Y4AsP2Se (P2/m), -1.5% biaxial strain in the (001) plane by DFT (r2SCAN) → lowest optical phonon at the zone centre (negative if imaginary) 105.0 cm⁻¹
ScNi6P4 (P-6m2) by PBEsol+DMFT → largest lasting moment of a d shell in the paramagnet 0.045 μB, largest instantaneous moment of a d shell 1.008 μB, mass enhancement of the quasiparticles 1.192
anticotunnite Li2O by DFT (r2SCAN) → energy relative to the Fm-3m structure 88.60 meV/atom
NiSi (Pmmn), +1.5% shear strain between [010] and [100] by DFT (LDA) → lowest optical phonon at the zone centre (negative if imaginary) 179.9 cm⁻¹
ordered In0.75Ga0.25As0.75Sb0.25 (R3m) by MACE-MPA-0 (machine-learned potential) → elastic constant C44 18.30 GPa, Poisson's ratio (Hill average) 0.313, Vickers hardness (empirical estimate) 3.216 GPa, longitudinal speed of sound in a polycrystal 3.837 km/s, transverse speed of sound in a polycrystal 2.003 km/s, elastic Debye temperature 215.3 K
Zr3Au2In (P4/mmm) by hybrid DFT (HSE06) → bulk modulus 123 GPa
GaSb (R-3m), -2% uniaxial strain along [0001] by DFT (r2SCAN) → volume 28.7 Å³/atom
LuScIn2N4 (P2/m) by mBJ → hole mass (harmonic mean over directions) 0.502 m_e
Mo5Sn (Cmmm) by DFT (LDA) (remark: doubtful: it includes the strain energy of another functional's geometry) → formation energy 0.15 eV/atom
CaMg2La (Fm-3m) by DFT (r2SCAN) → formation energy -0.12 eV/atom
SrMgLa2 (Pmm2) by MS0 → formation energy 0.05 eV/atom
ZrSnO4 (Cmmm), at 2 GPa by DFT (LDA) → lowest optical phonon at the zone centre (negative if imaginary) 87.63 cm⁻¹
Bi2GeO5 (Cmc2_1) by DFT (PBEsol) → lowest optical phonon at the zone centre (negative if imaginary) 60.96 cm⁻¹, mean electronic relative permittivity 5.433, long-wavelength refractive index (mean over directions) 2.331
CaSiN2 (I-42d) by DFT (PBEsol) → volume 11.9 Å³/atom [observed: CaSiN2 (Pbca): volume 12.11 Å³/atom (150 K, diffraction)]
D019 Ti3Sn (P63/mmc) by DFT (r2SCAN) → density of states within about 0.2 eV of the Fermi level 1.028 states/eV per atom
Ni2CuGa (P4/mmm) by DFT (PBEsol) → formation energy -0.30 eV/atom